Calculated properties

compound	space group	system	functional	remark	result	measured
InNi2	Fd-3m, cubic	-	PBEsol+DMFT	-	largest lasting moment of a d shell in the paramagnet 0.181 μB; largest instantaneous moment of a d shell 1.013 μB; mass enhancement of the quasiparticles 1.707	-
HfSe4Si	I4_1/amd, tetragonal	-	DFT-r2SCAN	-	volume 24.6 Å³/atom	-
Co2NiMgC	P4/mmm	-	SevenNet-0 (machine-learned potential)	-	volume 10.9 Å³/atom	-
paratellurite (O2Te)	-	under biaxial strain of -3% in the (110) plane	r2SCAN+D3(BJ)	-	energy relative to the unstrained cell 13.33 meV/atom; mean in-plane stress, positive in tension -5.440 GPa	-
ferroelectric LiO3Ta	-	uniaxial [0001] strain of -1.5%	DFT-r2SCAN	-	volume 10.4 Å³/atom	unstrained LiO3Ta (R3c): volume = 10.56 Å³/atom (diffraction)
ZrMo2O8	C2/c	-0.8% uniaxial strain along [010]	DFT-PBEsol	without LO-TO splitting	highest zone-center phonon 1002 cm-1	-
Fe3Mn2	Fmmm, orthorhombic	-	DFT-PBEsol	-	density of states within about 0.2 eV of the Fermi level 1.321 states/eV per atom; spin polarisation near the Fermi level 46.85 %; largest spin moment on one atom 2.233 μB	-
CdMgS4Zn2	I-42m, tetragonal	uniaxial [110] strain of +0.75%	DFT-PBEsol	without LO-TO splitting	highest zone-center phonon 367 cm-1	-
MoNb2Ti	C2/m, monoclinic	-	SG4	-	volume 16.5 Å³/atom	-
MgMnSn	P4/nmm, tetragonal	-	r2SCAN+rVV10	-	theoretical band gap 0.00 eV	-
B3N2P	I-4m2, tetragonal	uniaxial [100] strain of +3%	DFT-PBEsol	-	volume 7.8 Å³/atom	-
AlInS4Zn	I-4, tetragonal	under biaxial strain of +1.5% in the (100) plane	DD-RSH-CAM	-	theoretical smallest direct gap 3.850 eV	-